DFT results

Calculations on SiGe (space group Pmma) (-3% (100) biaxial strain) with HSEsol yield a computed smallest direct gap of 0.369 eV.

With WC, we obtain for Zr₂WVO₈ (space group Cmmm) a volume per atom of 11.9 Å³ per atom.

With DFT (PBEsol), we obtain for ZrTi₂GeO₈ (space group P2) (uniaxial [010] strain of +3%, laterally clamped) a computed electronic band gap of 2.52 eV.

Calculations on TiSiO4 (space group C2) (+0.5% biaxial strain in the (001) plane) with HSEsol yield a computed electronic band gap of 5.44 eV.

With SevenNet-l3i5 (machine-learned potential), we obtain for a sheet of Ge2NBr (on the lattice of Ge2NI) a frequency of the lowest Γ-point optical mode (negative values denote imaginary frequencies) of -123.5 cm^-1.

With MACE-MPA-0+D3(BJ) (machine-learned potential), we obtain for BiSbTe₃ (space group P3m1) (+3% uniaxial strain parallel to [112̄0]) a strain energy Es of 3.257 meV per atom and an axial stress under uniaxial loading (tensile positive) of 1.053 GPa.

With DFT (PBEsol), we obtain for CaMgTe₂Se₈ (space group I4̄) (at the lattice parameters of CaMgW₂Se₈) an electronic DOS in a window of about ±0.4 eV centered on the Fermi energy of 0.480 states/eV per atom.

Calculations on Ba₂LaSbO₆ (space group R3̄) ((0001) in-plane biaxial strain of +2%, no out-of-plane cell relaxation) with DFT (PBE) (remark: doubtful) yield a CBM effective mass of 0.52 m_0.

With PW91, we obtain for TiS (space group P63/mmc) (+2.25% biaxial strain in the (0001) plane, other dimensions held) a computed electronic band gap of 0.00 eV.

With DFT (PBE), we obtain for ferroelectric LiTaO₃ (starting from the monoclinic Cc structure) a volume per atom of 10.8 Å³ per atom. Measurements on LiTaO3 (R3c) find a volume of 10.57 Å³/atom (293 K, diffraction).

With r2SCAN+rVV10, we obtain for RbKAl2F8 (space group Cmmm) a frequency of the lowest Γ-point optical mode (negative values denote imaginary frequencies) of -36.58 cm^-1.

Calculations on TaWMo (space group P3m1) with PET-OMat-S (machine-learned potential) yield a formation energy from the elements of 0.29 eV atom⁻¹.

Calculations on Ce₃Sn (space group Pm3̄m) with DFT-LDA yield an electronic DOS in a window of about ±0.2 eV centered on the Fermi energy of 3.282 states/eV per atom, an average Fermi velocity of 1.328 10⁵ m/s, an electron spin polarization in an energy window around EF of 23.25 % and a largest local spin magnetic moment μ_spin of 0.368 μ_B.

With PET-OMat-S (machine-learned potential), we obtain for AuCuI₂ (space group P3m1) a C44 of 11.25 GPa.

Calculations on spinel ZnCr₂O₄ (ferromagnetic) with PBE+U yield a net magnetization of 0.86 μ_B/atom.

With DFT (PBE), we obtain for TiO₂ (space group P3₂21) a volume per atom of 20.1 Å³ per atom. When TiO2 (P42/mnm) is measured, the volume is 10.39 Å³/atom (diffraction).

With PET-OMat-S (machine-learned potential), we obtain for NbSi₂C₃ (space group I4̄m2) (-2% uniaxial strain parallel to [001]) a strain energy Es of 3.319 meV per atom and an axial stress under uniaxial loading (tensile positive) of -4.473 GPa.

With DFT (r2SCAN), we obtain for PdPtTe₂ (space group P3̄m1) an electronic DOS in a window of about ±0.2 eV centered on the Fermi energy of 0.485 states/eV per atom.

Calculations on alpha-NiS (space group P63/mmc) (+1.5% uniaxial strain along [1-100], other dimensions held) with DFT (PBE) yield a mean nearest-neighbour (NN) spacing of 2.382 angstrom, a minimum first-shell distance around Ni of 2.382 angstrom and a longest Ni–neighbour distance in the first coordination sphere of 2.596 angstrom.

Calculations on CsCl-type LiMg (external pressure of 1.5 GPa) with PET-OMAD-S (machine-learned potential) yield a volume per atom of 18.8 Å³ per atom.

Calculations on Pb₂Zn₂STe₃ (space group Pm) with hybrid DFT (HSE06) yield a computed smallest direct gap of 0.766 eV.

Calculations on Au₂SrSnO₄ (space group P3̄m1) (+3.6% (101̄0) biaxial strain) with DFT-LDA (remark: doubtful: the average over energy may be far from the value at the Fermi level itself, and can even change the other way) yield an electronic DOS in a window of about ±0.2 eV centered on the Fermi energy of 0.693 states/eV per atom.

With rSCAN, we obtain for Bi₂RuLaO₆ (space group R3) a computed electronic band gap of 0.00 eV.

Calculations on In₆P₅As (space group Pm) (+3% (001) biaxial strain) with hybrid DFT (HSE06) (remark: doubtful: the step to a band edge, which was taken from another method's bands, may not hold here) yield a computed smallest direct gap of 0.851 eV.